First-principles data

Crystal; Space group; Method; Remark; Result; experiment
alpha-Ta₂C; -; r²SCAN+rVV10; doubtful; ⟨vF⟩ 4.569 10⁵ m/s; -
α-Sn; Fd-3m; DFT-PBE; without LO-TO splitting; ω_max(Γ) 180 1/cm; Sn (diamond cubic (alpha-Sn), Fd-3m): highest zone-centre phonon 198 cm⁻¹ (film, 300 K, Raman spectroscopy)